[r2SCANh] Ruddlesden-Popper strontium orthotitanate (remark: without LO-TO splitting): maximum zone-center phonon frequency (no LO-TO splitting) = 575 cm^-1 [lab value: highest zone-centre phonon = 578 cm⁻¹ (powder, Raman)]
[r2SCANh] rhombohedral perovskite cesium germanium bromide: theoretical minimum direct energy gap = 2.18 eV
[AM05] Cs2AgBiBr6 in Fm-3m: unit-cell parameter a = 11.309 Å [lab value: a = 11.278 Å (cubic double perovskite, 300 K, neutron powder diffraction)]
[DFT (PBE)] La3 Lu1 Se6 in Pnnm: formation energy per atom = -1.99 eV atom⁻¹
[PBE0] Ga2 Ge1 Na2 S6 in Fdd2: volume per atom = 24.1 A^3/atom [lab value: volume = 23.31 Å³/atom (293 K, diffraction)]
[r2SCAN meta-GGA] chalcopyrite copper indium sulfide in I-42d: atomisation energy per atom = 3.69 eV atom⁻¹
[vdW-DF2] bcc Fe in Im-3m: unit-cell parameter a = 2.893 Å [lab value: a = 2.86 Å (α, bcc, 293 K)]
[PBE0] CdI2-type hafnium ditelluride: theoretical VBM–CBM gap = 0.70 eV
[HSEsol] spinel ZnGa2O4 in Fd-3m: volume per atom = 10.1 A^3/atom
[r2SCAN meta-GGA] theta-copper dialuminide: shear modulus of a randomly oriented polycrystal = 44.3 GPa, polycrystalline elastic modulus E = 118 GPa, ν (polycrystalline) = 0.329, C11 = 199 GPa, C12 = 75.7 GPa, C13 = 65.8 GPa [lab value: shear modulus = 41.4 GPa (4.2 K, ultrasonic pulse-echo), Young's modulus = 110 GPa, Poisson's ratio = 0.34]
[PBE+D3] cubic BaF2 in Fm-3m: theoretical minimum direct energy gap = 6.91 eV [lab value: smallest direct gap = 11.0 eV (far-UV reflectance)]
[B3LYP] wolframite-type indium niobate: theoretical VBM–CBM gap = 5.01 eV
[HSE06+D3] Ni1 Si3 Y1 in Cmmm: volume per atom = 15.4 A^3/atom [lab value: Ni1 Si3 Y1 (Amm2): volume = 16.59 Å³/atom (diffraction)]
[revTPSS] HgCr2S4 in Fd-3m: Cr spin moment = 2.70 Bohr magnetons [lab value: ordered moment = 2.71 μB (for Cr, 4.2 K)]
[LAK] Heusler Pd2MnSn: Mn spin moment = 4.30 Bohr magnetons [lab value: ordered moment = 4.2 μB (for Mn)]
[r2SCAN+rVV10] CoF2 in P42/mnm: Co spin moment = 2.58 Bohr magnetons [lab value: ordered moment = 2.57 μB (rutile, powder, for Co, neutron diffraction)]
[vdW-DF2] B1 silver fluoride (remark: the same as without the splitting, since it is a metal in vdW-DF2): highest Γ phonon frequency (with NAC) = 158 cm^-1 [lab value: zone-centre LO phonon = 9.6 THz, or 320 cm⁻¹ (NaCl structure)]
[r2SCAN0] KV2O4(IO3)3 in Ima2: theoretical VBM–CBM gap = 3.85 eV
[rev-vdW-DF2] B33 ZrNi in Cmcm: formation energy per atom = -0.50 eV atom⁻¹ [lab value: formation enthalpy = -101 kJ/mol (give or take 0.016, by direct synthesis calorimetry)]
[r2SCAN+U] Cr1 O2 Pd1 in R-3m: unit-cell parameter a = 2.929 Å, c-axis lattice parameter = 18.145 Å [lab value: a = 2.923, c = 18.093 Å (delafossite, 300 K, hexagonal setting, synchrotron X-ray powder diffraction)]
[PBE0] samarium aluminate in Pnma: formation energy per atom = -3.46 eV atom⁻¹ [lab value: formation enthalpy = -1790 kJ/mol (perovskite, 298 K)]
[r2SCAN+rVV10] ThMn12-type titanium beryllide: volume per atom = 8.5 A^3/atom
[BEEF-vdW, with its ensemble's spread] LaB4 in P4/mbm: formation energy per atom = -0.57 eV atom⁻¹
[r2SCAN meta-GGA] ytterbium in Fm-3m: longitudinal wave velocity vl = 2.11 km/s [lab value: Yb (fcc, Fm-3m): longitudinal speed of sound = 1820 m/s]
[r2SCAN0] ammonium dihydrogen arsenate in I-42d: high-frequency dielectric constant = 2.33
[r2SCAN meta-GGA] double perovskite barium zinc tungstate, on the r2SCAN+D4 structure: high-frequency dielectric constant = 4.57
[BEEF-vdW] orthorhombic ZnSiN2 in Pna21: volume per atom = 10.6 A^3/atom
[BEEF-vdW] matlockite-type barium fluorochloride in P4/nmm: unit-cell parameter a = 4.469 Å, c-axis lattice parameter = 7.422 Å [lab value: a = 4.391 Å (PbFCl type)]
[optB86b-vdW] defect chalcopyrite cadmium indium telluride in I-4: theoretical VBM–CBM gap = 0.74 eV [lab value: band gap = 1.15 eV (293 K, indirect, unpolarized, optical absorption)]
[PBE+D3] B2 Ca1 O8 Si2 in Pnma: volume per atom = 10.6 A^3/atom [lab value: volume = 10.46 Å³/atom (diffraction)]
[vdW-DF-cx] eta′-Cu6Sn5: C33 = 147 GPa, C44 = 35.7 GPa, C66 = 42.2 GPa
[DFT-LDA] zirconium dodecaboride in Fm-3m: shear modulus of a randomly oriented polycrystal = 216 GPa, polycrystalline elastic modulus E = 503 GPa, ν (polycrystalline) = 0.166, C11 = 460 GPa, C12 = 146 GPa, C13 = 146 GPa [lab value: C11 = 443 GPa (low-temperature measurement), C12 = 129 GPa (low-temperature measurement)]